With r²SCAN+rVV10, we obtain for CaPtH2F8 (#12) a ΔE_hull of 56 meV atom⁻¹, an E_coh of 3.91 eV atom⁻¹, a density ρ of 4.31 g cm⁻³ and a formation enthalpy with spin-orbit coupling of -2.251 eV atom⁻¹.
With r2SCAN, we obtain for BaAu3Al4 (P4/mmm) a mean net atomic charge of Ba from Bader analysis of 1.29 e, a mean net atomic charge of Au from Bader analysis of -2.67 e and a mean net atomic charge of Al from Bader analysis of 1.68 e.
Calculations on MnPd6Au3 (Pbam) with r2SCAN yield an absolute value of the spin moment μ_S at the Mn site (SOC included) of 4.19 Bohr magnetons.
Calculations on titanium diselenide (TiSe2) (#166) with r²SCAN+rVV10 yield a plasma frequency ω_p of 1.61 eV, a root mean square (RMS) electron velocity on the Fermi surface of 3.53 ×10⁵ m/s, a ρλ of 79.2 ×10⁻¹⁶ Ω m², a smallest principal plasma frequency of 0.45 eV, a largest principal value of ω_p of 1.95 eV and a ρ_0λ along the best axis of 56.4 ×10⁻¹⁶ Ω m². Experiment gives TiSe2 (P-3m1) a plasma energy of 0.992 eV (single crystal, in the basal plane, 300 K, Drude-Lorentz fit to infrared reflectance).
With r²SCAN shifted to the HSE06 gap, we obtain for Li7Nb8O24 (P1) a n_∞ of 2.20, a clamped-ion dielectric permittivity ε(∞) of 4.82, an optical constant n at 589 nm of 2.35, an optical birefringence (λ → ∞) of 0.138, an optical birefringence at 589 nm of 0.274 and a direct absorption onset at α = 1 μm⁻¹ of 2.27 eV.
Calculations on LaScSe3 (Pnma) with r²SCAN+rVV10 yield an energy separation ΔE to the next valence band of 0.05 eV.
With r2SCAN, we obtain for YScGa4 (#71) a density of electronic states at ε_F of 0.40 per eV per atom.
Calculations on LaAg3 (P63/mmc) with r2SCAN yield a nearest-neighbour spacing d(Ag–Ag) of 2.88 Å and a nearest-neighbour bond length d(La–Ag) of 3.26 Å.
With r2SCAN, we obtain for Cu2NiGeS4 (C2) a nearest-neighbour bond length d(Ge–S) of 2.25 Å, a nearest-neighbour bond length d(Ni–S) of 2.25 Å and a nearest-neighbour bond length d(Cu–S) of 2.27 Å.
Calculations on Pt9In2Sb (P4/mmm) with r2SCAN yield a n(Pt 5d) per atom summed over filled states of 9.0, a DOS-weighted average of E − E_F over occupied Pt 5d states of -3.28 eV, a n(In 5s) per atom summed over filled states of 1.2, a DOS-weighted average of E − E_F over occupied In 5s states of -6.36 eV, a n(In 5p) per atom summed over filled states of 2.0 and a DOS-weighted average of E − E_F over occupied In 5p states of -4.82 eV.
With r2SCAN, we obtain for La3Pd2Zn9 (#71) a n(La 5d) per atom summed over filled states of 2.9, a DOS-weighted average of E − E_F over occupied La 5d states of -2.21 eV, a n(La 4f) per atom summed over filled states of 0.2, a DOS-weighted average of E − E_F over occupied La 4f states of -1.52 eV, a n(Pd 4d) per atom summed over filled states of 9.4 and a DOS-weighted average of E − E_F over occupied Pd 4d states of -3.09 eV.
Calculations on silver chromium disulfide (AgCrS2) (#194) with r2SCAN yield a calculated derivative of the smallest direct gap with respect to ln V of 1.55 eV, a d ln M/d ln V of 0.48 and a bulk modulus (K) of 70.7 GPa.
Calculations on CsLiAc2S4 (#63) with r²SCAN+rVV10 yield a m_e* of 0.65 m_e.
Calculations on BiPdS (#198) with r2SCAN yield an average atomic basin volume of bismuth from Bader analysis of 23.9 Å3, an average atomic basin volume of palladium from Bader analysis of 18.3 Å3 and an average atomic basin volume of sulfur from Bader analysis of 21.7 Å3.
With r2SCAN, we obtain for AgMoO2(AsO4) (P212121) a zz component of the Ag electric-field-gradient tensor in its principal axis system of -5.93 ×10²¹ V/m², an EFG asymmetry parameter η at the Ag site of 0.40, a zz component of the Mo electric-field-gradient tensor in its principal axis system of -7.48 ×10²¹ V/m², an EFG asymmetry parameter η at the Mo site of 0.70, a modulus of the molybdenum nuclear quadrupole coupling e²Qq/h of 3.98 MHz and a highest Mo NQR frequency of 1.11 MHz.
Calculations on La2In3Al (#69) with r2SCAN yield a zz component of the Al electric-field-gradient tensor in its principal axis system of 1.01 ×10²¹ V/m², an EFG asymmetry parameter η at the Al site of 0.04, a modulus of the aluminum nuclear quadrupole coupling e²Qq/h of 3.58 MHz and a highest Al NQR frequency of 1.07 MHz.
With r²SCAN+U, we obtain for NaNiIrO4 (#74) a ΔE_hull of 36 meV atom⁻¹, a density ρ of 6.72 g cm⁻³ and a formation enthalpy with spin-orbit coupling of -1.250 eV atom⁻¹.
Calculations on C6H8MnO4 (C2/c) with r²SCAN+rVV10 yield a calculated E_gap of 3.17 eV.
Calculations on AlTaO4 (P21/c) with r2SCAN yield a cohesive energy including spin-orbit coupling of 6.89 eV atom⁻¹.
With r2SCAN, we obtain for CaIr5P2 (#71) an absorptive part of the interband relative permittivity at 3 eV of 15 and an absorptive part of the interband relative permittivity at 5 eV of 8.6.
With r2SCAN, we obtain for Ni3AsS (#26) (remark: elastically unstable) a single-crystal elastic constant C11 of 189 GPa, a single-crystal elastic constant C12 of 120 GPa, a single-crystal elastic constant C13 of 112 GPa, a single-crystal elastic constant C22 of 216 GPa, a single-crystal elastic constant C23 of 87.6 GPa and a single-crystal elastic constant C33 of 175 GPa.
Calculations on ScNb4Ru5 (#123) with r2SCAN yield a single-crystal elastic constant C11 of 261 GPa, a single-crystal elastic constant C12 of 194 GPa, a single-crystal elastic constant C13 of 202 GPa, a single-crystal elastic constant C33 of 254 GPa, a single-crystal elastic constant C44 of 71.3 GPa and a single-crystal elastic constant C66 of 71.1 GPa.
With r2SCAN, we obtain for Y3Ag2In3 (#189) a compression modulus of 68 GPa.
With r2SCAN, we obtain for Ca2Ag2In (P4/mbm) an absorptive part of the interband relative permittivity at 3 eV of 5.2 and an absorptive part of the interband relative permittivity at 5 eV of 3.5.
Calculations on Rb3LiMn2Br9 (#164) with r²SCAN+U+rVV10 yield a magnetization M of 0.60 μ_B/atom.
With r2SCAN, we obtain for Y2ZrNbN4 (#10) a density of electronic states at ε_F of 0.33 per eV per atom.
Calculations on RbKZnPb (#38) with r²SCAN + SOC yield a spin splitting ΔE_VB of 19 meV, a conduction-band spin splitting Δ_c of 80 meV and a conduction-band spin-splitting constant α of 1.1 eV Å.
Calculations on Ag2SbTe5 (P-1) with r²SCAN+rVV10 yield a single-crystal elastic constant C24 of 0.7 GPa, a single-crystal elastic constant C25 of 0.1 GPa, a single-crystal elastic constant C26 of -1.2 GPa, a single-crystal elastic constant C34 of -0.7 GPa, a single-crystal elastic constant C35 of -0.2 GPa and a single-crystal elastic constant C36 of -0.8 GPa.
With r2SCAN, we obtain for SrMg2Hf2O7 (#139) a n(Hf 5d) per atom summed over filled states of 1.8, an occupied Hf 5d band centre relative to the VBM of -3.41 eV, a n(O 2p) per atom summed over filled states of 5.2 and an occupied O 2p band centre relative to the VBM of -2.38 eV.
Calculations on Cm2TeS2 (#164) with r²SCAN+rVV10 yield an occupied Te 5p band centre relative to the VBM of -1.66 eV, a n(S 3p) per atom summed over filled states of 4.6 and an occupied S 3p band centre relative to the VBM of -2.57 eV.
Calculations on Ca2Cu3Al2 (#12) with r2SCAN yield an average atomic basin volume of calcium from Bader analysis of 15.6 Å3, an average atomic basin volume of copper from Bader analysis of 24.3 Å3 and an average atomic basin volume of aluminum from Bader analysis of 16.6 Å3.
With r2SCAN, we obtain for Mg3Zn2In (#123) a ΔE_f of -0.08 eV atom⁻¹.